Computed values

Compound & Space group & Case & measured & Method & Remark & Result \\
\hline
CsCl-type potassium iodide & - & - & KI (Fm-3m): electronic permittivity = 2.6 (from n squared); KI (cubic, Fm-3m): refractive index = 1.667 (at 589 nm) & DFT-LDA & - & ⟨ε$_∞$⟩ 3.580; n$_∞$ (orientational average) 1.892; double refraction (n$_e$ − n$_o$) 0.000 \\
wurtzite cadmium(II) sulfide & - & +0.75% biaxial strain in the (0001) plane & unstrained CdS (wurtzite, P63mc): electronic permittivity = 5.4, refractive index = 2.529 & GGA-PBEsol & doubtful & ⟨ε$_∞$⟩ 6.440; n$_∞$ (orientational average) 2.538 \\
MgZnO$_2$ & P-4m2 & -1.5% biaxial strain in the (001) plane & - & PBE+U+D3(BJ) & - & ⟨ε$_∞$⟩ 3.692 \\
AlB$_2$N$_2$P & Cm & - & - & GGA-PBEsol & - & ⟨ε$_∞$⟩ 6.010; n$_∞$ (orientational average) 2.452 \\
Be$_2$GaN$_2$Cl & P-6m2 & on the lattice of Be2LuN2Cl & - & GGA-PBE & doubtful & ⟨ε$_∞$⟩ 6.676; n$_∞$ (orientational average) 2.584 \\
InAlP2 & P-4m2 & -1.5% biaxial strain in the (001) plane & - & GGA-PBE & - & ⟨ε$_∞$⟩ 9.249 \\
GaAl$_2$PAs$_2$ & P3m1 & +2% biaxial strain in the (0001) plane & - & GGA-PBEsol & doubtful & ⟨ε$_∞$⟩ 10.64; n$_∞$ (orientational average) 3.261 \\
CdZnSSe & Pmm2 & +1% biaxial strain in the (010) plane & - & GGA-PBE & doubtful & ⟨ε$_∞$⟩ 6.986; n$_∞$ (orientational average) 2.643 \\
YGaN$_2$ & R-3m & on the lattice of YInN2 & - & GGA-PBEsol & doubtful & ⟨ε$_∞$⟩ 10.29; n$_∞$ (orientational average) 3.208 \\
GeSiO$_4$ & Cmmm & on the lattice of HfSiO4 & - & GGA-PBE & doubtful & ⟨ε$_∞$⟩ 4.991 \\
AlBN$_2$ & P3m1 & +1.2% uniaxial strain along [0001] & - & BLYP & - & ⟨ε$_∞$⟩ 4.741; n$_∞$ (orientational average) 2.178; double refraction (n$_e$ − n$_o$) 0.014 \\
Al$_2$AsSb & Pmn2$_1$ & -4.5% uniaxial strain along [010], other dimensions held & - & GGA-PBEsol & doubtful & ⟨ε$_∞$⟩ 10.94; n$_∞$ (orientational average) 3.307 \\
Ba$_2$PCl & R-3m & - & - & GGA-PBEsol & doubtful & ⟨ε$_∞$⟩ 5.909; n$_∞$ (orientational average) 2.431 \\
ordered In$_{0.25}$Ga$_{0.25}$Al$_{0.5}$N & #156 & +1% uniaxial strain along [0001] & - & GGA-PBE & doubtful & ⟨ε$_∞$⟩ 5.912; n$_∞$ (orientational average) 2.431 \\
MgCd$_2$SeTe$_2$ & Cm & - & - & GGA-PBEsol & doubtful & ⟨ε$_∞$⟩ 7.304; n$_∞$ (orientational average) 2.703 \\
β-silicon nitride & - & started as P63/m & electronic permittivity = 4 & PBE+D3 & - & ⟨ε$_∞$⟩ 4.269 \\
Li$_2$TaNbO$_6$ & R3 & at 6 GPa & - & DFT-LDA & - & ⟨ε$_∞$⟩ 5.419; n$_∞$ (orientational average) 2.328; double refraction (n$_e$ − n$_o$) 0.012 \\
CdZn$_3$S$_2$Se$_2$ & P3m1 & - & - & r²SCAN+D4 & doubtful & ⟨ε$_∞$⟩ 6.012 \\
ZnSiN2 & R3m & - & ZnSiN2 (Pna21): refractive index = 2.179 (film, at 676.4 nm, in the basal plane, TE min guided mode, assumed to be n_x) & GGA-PBE & doubtful & ⟨ε$_∞$⟩ 6.369; n$_∞$ (orientational average) 2.524 \\
aluminium tantalate (AlTaO$_4$) & Cmmm & +2% biaxial strain in the (100) plane & - & GGA-PBE & - & ⟨ε$_∞$⟩ 4.667; n$_∞$ (orientational average) 2.160 \\
magnesium silicon nitride (MgSiN$_2$) & R-3m & - & - & RPBE & - & ⟨ε$_∞$⟩ 5.091 \\
TiSiC2 & P63mc & - & - & BLYP & doubtful & ⟨ε$_∞$⟩ 12.48; n$_∞$ (orientational average) 3.533 \\
LaSc$_2$S$_4$Br & P4/mmm & +3% shear strain between [001] and [100] & - & GGA-PBEsol & doubtful & ⟨ε$_∞$⟩ 6.166; n$_∞$ (orientational average) 2.483 \\
2H-tin(IV) sulfide & P-3m1 & - & electronic permittivity = 7.6 (in the basal plane, infrared reflectivity) & DFT-LDA & - & ⟨ε$_∞$⟩ 8.829 \\